{"formula": "orthorhombic YAuOTe", "sg": "Cmme", "xc": "GW (G0W0 from r2SCAN)", "calculated minimum vertical band gap [eV]": 0.803}
{"formula": "Sr2Ag2ZrSe4S", "sg": "Cm", "xc": "evGW@r2SCAN", "calculated minimum vertical band gap [eV]": 1.627}
{"formula": "K3SbO4", "sg": "P-43n", "xc": "TPSSh", "calculated minimum vertical band gap [eV]": 4.080}
{"formula": "orthorhombic Ag2GeS2Te", "sg": "Cmc21", "xc": "DFT (PBEsol)", "calculated minimum vertical band gap [eV]": 0.332}
{"formula": "monoclinic Zn2SSe", "sg": "Cm", "xc": "DFT-LDA", "calculated minimum vertical band gap [eV]": 1.678}
{"formula": "monoclinic lanthanum tantalum niobium oxide (La2TaNbO8)", "sg": "C2", "case": "-0.8% biaxial strain in the (100) plane", "xc": "DFT (PBEsol)", "calculated minimum vertical band gap [eV]": 3.827}
{"formula": "monoclinic C2H7NS", "sg": "Cc", "xc": "GW (G0W0 from HSE06)", "calculated minimum vertical band gap [eV]": 6.519}
{"formula": "orthorhombic potassium oxide (K2O)", "sg": "Pnma", "xc": "DD-r2SCANH", "calculated minimum vertical band gap [eV]": 5.127}
{"formula": "cubic barium yttrium niobium oxide (Ba2YNbO6)", "sg": "Fm-3m", "case": "+0.5% uniaxial strain along [111]", "xc": "DFT-LDA", "calculated minimum vertical band gap [eV]": 2.998, "experiment": "unstrained Ba2YNbO6 (Fm-3m): band gap = 3.8 eV (powder, diffuse reflectance)"}
{"formula": "monoclinic C6H10O6", "sg": "C2", "case": "at 4 GPa", "xc": "r2SCAN+D3(BJ)", "calculated minimum vertical band gap [eV]": 4.506}
{"formula": "tetragonal beryllium tin lead arsenide (Be2SnPbAs4)", "sg": "I-4", "case": "at 1 GPa", "xc": "HSE06 hybrid DFT", "calculated minimum vertical band gap [eV]": 0.875}
{"formula": "orthorhombic KCO2H", "sg": "Cmcm", "xc": "r2SCANh", "calculated minimum vertical band gap [eV]": 5.789, "median optical excitation energy [eV]": 14.39}
{"formula": "triclinic C7H7NO3Te", "sg": "P-1", "xc": "B3PW91", "calculated minimum vertical band gap [eV]": 3.045}
{"formula": "monoclinic SrSbO3", "sg": "C2/m", "xc": "r2SCAN meta-GGA", "calculated minimum vertical band gap [eV]": 2.087}
{"formula": "orthorhombic strontium bismuth fluoride (SrBiF5)", "sg": "Immm", "xc": "vdW-DF3-opt1", "calculated minimum vertical band gap [eV]": 4.032}
{"formula": "tetragonal barium aluminum hafnium oxide (BaAl2HfO6)", "sg": "P4/mmm", "xc": "r2SCAN meta-GGA", "calculated minimum vertical band gap [eV]": 2.983}
{"formula": "CdZnO2", "sg": "I41/amd", "case": "at 10 GPa", "xc": "DFT (PBEsol)", "remark": "doubtful: the gap is so narrow that the bands may be crossed or inverted", "calculated minimum vertical band gap [eV]": 1.631}
{"formula": "rhombohedral Ga3AlN3P", "sg": "R3m", "xc": "DFT (PBEsol)", "calculated minimum vertical band gap [eV]": 0.200}
{"formula": "monoclinic GaAl6NAs6", "sg": "Cm", "case": "-1.2% uniaxial strain along [100]", "xc": "HSE06 hybrid DFT", "calculated minimum vertical band gap [eV]": 1.156}
{"formula": "triclinic C6H4F8N2O6", "sg": "P-1", "xc": "HSE06+D3(BJ)", "calculated minimum vertical band gap [eV]": 6.533}
{"formula": "monoclinic magnesium mercury zinc telluride (Mg2HgZnTe4)", "sg": "Pm", "xc": "MN12-SX", "calculated minimum vertical band gap [eV]": 1.463}
{"formula": "monoclinic tin bismuth sulfide (SnBi4S7)", "sg": "Cm", "xc": "HSE06 hybrid DFT", "calculated minimum vertical band gap [eV]": 0.867}
{"formula": "hexagonal barium palladium oxide (BaPdO3)", "sg": "P63/mmc", "xc": "revTPSS", "calculated minimum vertical band gap [eV]": 1.888}
{"formula": "LiNbO3-type ZnGeO3", "xc": "PBEsol+SOC", "calculated minimum vertical band gap [eV]": 1.710}
{"formula": "sinoite (Si2N2O)", "case": "+3.6% shear strain between [100] and [010]", "xc": "HSE06 hybrid DFT", "calculated minimum vertical band gap [eV]": 6.591, "hole effective mass (harmonic mean over directions) [m_0]": 2.121, "E_strain [meV per atom]": 3.865, "shear stress σs [GPa]": 2.887}
{"formula": "triclinic C3H6N8", "sg": "P-1", "xc": "HSE06+D3(BJ)", "calculated minimum vertical band gap [eV]": 5.328}
{"formula": "orthorhombic calcium lead titanium oxide (CaPbTi2O6)", "sg": "Amm2", "xc": "r2SCAN meta-GGA", "calculated minimum vertical band gap [eV]": 3.014}
{"formula": "triclinic C9Fe3O9Te2", "sg": "P-1", "case": "at 1 GPa", "xc": "HSE06 hybrid DFT", "calculated minimum vertical band gap [eV]": 2.689}
{"formula": "tetragonal lead tin oxide (PbSnO3)", "sg": "I4/mcm", "case": "+1.5% biaxial strain in the (001) plane, other dimensions held", "xc": "vdW-DF-cx", "calculated minimum vertical band gap [eV]": 1.575, "experiment": "unstrained PbSnO3 (Fd-3m): band gap = 2.8 eV (powder, UV-vis diffuse reflectance)"}
{"formula": "Li9NSe3", "sg": "Pm-3m", "case": "on the lattice of Li9NS3", "xc": "DFT-LDA", "calculated minimum vertical band gap [eV]": 2.094}
{"formula": "monoclinic Si4H8N2S2", "sg": "C2/c", "xc": "HSE06 hybrid DFT", "calculated minimum vertical band gap [eV]": 4.714, "hole effective mass (harmonic mean over directions) [m_0]": 3.853}
{"formula": "dolomite CaMgC2O6", "case": "+1.6% uniaxial strain along [11-20]", "xc": "HSE06 hybrid DFT", "calculated minimum vertical band gap [eV]": 7.674}